DFT results

With Stillinger-Weber (force field), we obtain for ordered CdSe₀.₂Te₀.₈ (Cm, no. 8) a volume of 32.7 Å³/atom. Calculations on AlN (Fm3̄m, no. 225) with r²SCAN yield a volume of 8.3 Å³/atom. Experiment gives AlN (P63mc) a volume of 10.43 Å³/atom (diffraction). Calculations on Fe₂O₃ (R3̄c, no. 167) with rigid-ion Morse (force field) yield a volume of 9.5 Å³/atom. As measured, Fe2O3 (C2/c) has a volume of 10.07 Å³/atom (293 K, diffraction). With PET-OMat-S+D3(BJ) (machine-learned potential), we obtain for rhombohedral MoS₂ a volume of 17.5 Å³/atom. When MoS2 (R3m) is measured, the volume is 17.73 Å³/atom (diffraction). With PET-OMat-S (machine-learned potential), we obtain for KHgSb (P6̄m2, no. 187) a volume of 36.9 Å³/atom. Calculations on ordered PbSe₀.₅Te₀.₅ (P1̄, no. 2) with PET-OMat-S (machine-learned potential) yield a volume of 32.6 Å³/atom. With r²SCAN, we obtain for NaAgSc₂TeSe₃ (Pmmm, no. 47) a volume of 22.7 Å³/atom. Calculations on YFeNi₃Pt (P6̄m2, no. 187) with GGA-PBEsol yield a volume of 14.3 Å³/atom. Calculations on CdSiO₃ (Cm, no. 8) with GGA-PBEsol yield a volume of 11.0 Å³/atom. In the lab, CdSiO3 (P21/c) shows a volume of 12.62 Å³/atom (293 K, diffraction). Calculations on CdH₂ (Fm3̄m, no. 225) with PET-OMat-S (machine-learned potential) yield a volume of 11.0 Å³/atom. With MACE-MPA-0 (machine-learned potential), we obtain for TiSi2-type TiGe₂ a volume of 16.0 Å³/atom. Measurements on it find a volume of 15.97 Å³/atom (diffraction). With SevenNet-l3i5 (machine-learned potential), we obtain for beta-Ga2O3 (C2/m) a volume of 11.0 Å³/atom. Experimentally, it has a volume of 10.44 Å³/atom (273 K, diffraction).